Compound, Symmetry, System, Functional, Result, experiment
ordered PtGe0.5Si0.5, Pmc21, -, MACE-MPA-0 (machine-learned potential), shear modulus (Hill average) 52.47 GPa; Young's modulus (Hill average) 142.4 GPa; Poisson's ratio (Hill average) 0.357; longitudinal speed of sound in a polycrystal 4.303 km/s; transverse speed of sound in a polycrystal 2.027 km/s; elastic Debye temperature 269.8 K, -
Cs2HgS2O6, R-3m, -, PBEsol, shear modulus (Hill average) 9.00 GPa; Young's modulus (Hill average) 24.93 GPa; elastic constant C11 69.17 GPa; elastic constant C12 57.15 GPa; elastic constant C13 20.89 GPa, -
KCuMnS2, I-4m2, -, PET-OMat-S (machine-learned potential), shear modulus (Hill average) 14.67 GPa; Young's modulus (Hill average) 37.97 GPa; elastic constant C11 78.91 GPa; elastic constant C12 12.50 GPa; elastic constant C13 14.19 GPa; elastic constant C33 45.24 GPa, -
ordered Al0.8In0.2N, Immm, -, PET-OMat-S (machine-learned potential), shear modulus (Hill average) 149.7 GPa; Young's modulus (Hill average) 366.2 GPa; Poisson's ratio (Hill average) 0.223; longitudinal speed of sound in a polycrystal 9.010 km/s; transverse speed of sound in a polycrystal 5.381 km/s; elastic Debye temperature 840.0 K, -
Ga7As6Sb, I-4m2, -, GFN1-xTB (tight binding), shear modulus (Hill average) 26.70 GPa; Young's modulus (Hill average) 69.12 GPa; elastic constant C11 96.06 GPa; elastic constant C12 28.53 GPa; elastic constant C13 43.00 GPa; elastic constant C33 82.55 GPa, -
cubic VN, -, -, GFN1-xTB (tight binding), shear modulus (Hill average) 44.65 GPa; Young's modulus (Hill average) 122.8 GPa; elastic constant C11 215.5 GPa; elastic constant C12 137.0 GPa; elastic constant C44 48.66 GPa; Poisson's ratio (Hill average) 0.375, "shear modulus 159 GPa (isotropic average), Young's modulus 357 GPa (NaCl type); VN (Fm-3m): Poisson's ratio 0.256 (film, VRH average of measured elastic constants); VN (cubic, Fm-3m): C11 537 GPa (epitaxial single-crystal film on MgO(001), 2.6 um thick, SAW velocity directional variation), C12 121 GPa (epitaxial single-crystal film on MgO(001), 1.2 um thick, SAW velocity directional variation), C44 138 GPa (epitaxial single-crystal film on MgO(001), 1.2 um thick, SAW velocity directional variation)"
CaMgFe4O8, R3m, -, rigid-ion Morse (force field), shear modulus (Hill average) 59.91 GPa; Young's modulus (Hill average) 161.2 GPa; elastic constant C11 269.0 GPa; elastic constant C12 125.6 GPa; elastic constant C13 123.3 GPa; elastic constant C33 283.1 GPa, -
Ba4CaSn5O15, P4/mmm, -, MACE-MPA-0 (machine-learned potential), shear modulus (Hill average) 81.63 GPa; Young's modulus (Hill average) 204.2 GPa; elastic constant C11 253.6 GPa; elastic constant C12 81.02 GPa; elastic constant C13 76.51 GPa; elastic constant C33 254.2 GPa, -
Ti4MoN5, R-3m, -, PET-OMAD-S (machine-learned potential), shear modulus (Hill average) 136.8 GPa; Young's modulus (Hill average) 353.6 GPa; elastic constant C11 460.5 GPa; elastic constant C12 160.4 GPa; elastic constant C13 227.3 GPa; elastic constant C33 400.6 GPa, -
ZnTe, -, -, LDA, shear modulus (Hill average) 26.85 GPa; Young's modulus (Hill average) 69.47 GPa; elastic constant C11 79.28 GPa; elastic constant C12 44.57 GPa; elastic constant C44 35.98 GPa, "shear modulus 23 GPa (polycrystal, 298 K), Young's modulus 61.1 GPa, C11 71.3 GPa (300 K), C12 40.9 GPa (cubic), C44 30.8 GPa (cubic)"
Si, -, -, GFN1-xTB (tight binding), shear modulus (Hill average) 46.80 GPa; Young's modulus (Hill average) 118.4 GPa; elastic constant C11 129.1 GPa; elastic constant C12 61.46 GPa; elastic constant C44 58.19 GPa; Poisson's ratio (Hill average) 0.265, "shear modulus 66.7 GPa (298 K, Voigt-Reuss-Hill average), Young's modulus 160 GPa (diamond), C11 165.7 GPa (cubic, single crystal), C12 63.9 GPa (cubic, single crystal, 298 K), C44 79.5 GPa (diamond cubic, single crystal, 300 K, picosecond acoustics phonon imaging), Poisson's ratio 0.22 (polycrystal, polysilicon)"
Hg3Zn3S5Te, P3m1, -, PET-OMAD-S (machine-learned potential), shear modulus (Hill average) 20.10 GPa; Young's modulus (Hill average) 54.27 GPa; elastic constant C11 84.19 GPa; elastic constant C12 48.44 GPa; elastic constant C13 42.26 GPa; elastic constant C33 111.6 GPa, -
ScN, F-43m, on the lattice of InN, optB86b-vdW, shear modulus (Hill average) 47.21 GPa; Young's modulus (Hill average) 122.3 GPa; elastic constant C11 138.0 GPa; elastic constant C12 80.85 GPa; elastic constant C44 66.06 GPa, -
SrTiO3, Pm-3m, lattice fixed to that of SrMnO3, SevenNet-l3i5 (machine-learned potential), shear modulus (Hill average) 110.3 GPa; Young's modulus (Hill average) 282.5 GPa; elastic constant C11 369.2 GPa; elastic constant C12 136.7 GPa; elastic constant C44 106.5 GPa; Poisson's ratio (Hill average) 0.280, "unstrained SrTiO3 (Pm-3m): shear modulus 115 GPa, Young's modulus 267 GPa, C44 121.5 GPa (single crystal, 300 K), Poisson's ratio 0.237; unstrained SrTiO3 (cubic perovskite, Pm-3m): C11 316 GPa, C12 103 GPa"
In2O3, Fdd2, -, PBE, shear modulus (Hill average) 48.19 GPa; Young's modulus (Hill average) 127.4 GPa; Poisson's ratio (Hill average) 0.322; longitudinal speed of sound in a polycrystal 5.043 km/s; transverse speed of sound in a polycrystal 2.585 km/s; elastic Debye temperature 368.7 K, "In2O3 (phase not stated): Young's modulus 160.03 GPa (film, 298 K, crystallised by plasma bombardment at -800 V bias, on glass, 30 nm indentation depth, nanoindentation)"
Al3PAs2, P3m1, on the lattice of Ga3PAs2, PET-OMat-S (machine-learned potential), shear modulus (Hill average) 41.65 GPa; Young's modulus (Hill average) 104.1 GPa; elastic constant C11 132.0 GPa; elastic constant C12 41.77 GPa; elastic constant C13 33.49 GPa; elastic constant C33 141.6 GPa, -
ordered Cd0.5Mg0.5Te, P3m1, -, PBEsol, shear modulus (Hill average) 12.26 GPa; Young's modulus (Hill average) 33.26 GPa; elastic constant C11 56.59 GPa; elastic constant C12 32.90 GPa; elastic constant C13 26.74 GPa, -
YSc4N5, R-3m, -, PET-OMAD-S (machine-learned potential), shear modulus (Hill average) 155.7 GPa; Young's modulus (Hill average) 368.8 GPa; elastic constant C11 401.5 GPa; elastic constant C12 93.97 GPa; elastic constant C13 88.20 GPa; elastic constant C33 408.1 GPa, -
La2CdGe, Amm2, -, PET-OMAD-S (machine-learned potential), shear modulus (Hill average) 16.69 GPa; Young's modulus (Hill average) 45.30 GPa; Poisson's ratio (Hill average) 0.357; longitudinal speed of sound in a polycrystal 3.323 km/s; transverse speed of sound in a polycrystal 1.567 km/s; elastic Debye temperature 172.4 K, -
ZrV, Cmmm, -, MACE-MPA-0 (machine-learned potential), shear modulus (Hill average) 22.69 GPa; Young's modulus (Hill average) 63.07 GPa; Poisson's ratio (Hill average) 0.390; longitudinal speed of sound in a polycrystal 4.410 km/s; transverse speed of sound in a polycrystal 1.876 km/s; elastic Debye temperature 239.6 K, -
rutile TiO2, P42/mnm, -, PBE, shear modulus (Hill average) 107.4 GPa; Young's modulus (Hill average) 275.4 GPa; elastic constant C11 255.5 GPa; elastic constant C12 175.0 GPa; elastic constant C13 151.9 GPa, "shear modulus 115 GPa (rutile, isotropic average), Young's modulus 283 GPa (rutile, ceramic), C11 267.4 GPa (rutile, single crystal), C12 176 GPa (rutile, single crystal, 293 K), C13 148 GPa (rutile)"
PtCo2NiSi4, Pm, -, MACE-MPA-0 (machine-learned potential), shear modulus (Hill average) 83.37 GPa; Young's modulus (Hill average) 217.0 GPa; Poisson's ratio (Hill average) 0.301; longitudinal speed of sound in a polycrystal 6.079 km/s; transverse speed of sound in a polycrystal 3.243 km/s; elastic Debye temperature 462.6 K, -
BiSb, R3m, -, LDA, shear modulus (Hill average) 25.02 GPa; Young's modulus (Hill average) 63.45 GPa; elastic constant C11 97.80 GPa; elastic constant C12 28.32 GPa; elastic constant C13 29.87 GPa; elastic constant C33 53.99 GPa, -
TaVW2, Pmmm, -, PET-MAD-S 1.6 (machine-learned potential), shear modulus (Hill average) 81.47 GPa; Young's modulus (Hill average) 214.9 GPa; Poisson's ratio (Hill average) 0.319; longitudinal speed of sound in a polycrystal 4.414 km/s; transverse speed of sound in a polycrystal 2.277 km/s; elastic Debye temperature 302.2 K, -